Calculated properties

LDA run on Hf3PtS6Se2 (space group No. 12) (remark: doubtful: it includes the strain energy of another functional's geometry) finished: E_f = -1.34 eV per atom
LDA run on Co2Pd2Cu (space group No. 107) finished: electronic density of states near the Fermi level (within about 0.2 eV) = 0.831 states/eV per atom, degree of spin polarisation around EF = -47.48 %, maximum site-projected spin moment = 1.742 Bohr magnetons, orbital magnetic moment of the most magnetic element = 0.070 Bohr magnetons
rVV10 run on C6H4ClNO2 (space group P1) finished: V/N = 10.9 A^3/atom [measured: volume = 11.08 Å³/atom (90 K, diffraction)]
HISS+SOC run on δ′-NbN (space group P63/mmc), +1.5% uniaxial strain along [11-20] finished: electronic density of states near the Fermi level (within about 0.2 eV) = 0.124 states/eV per atom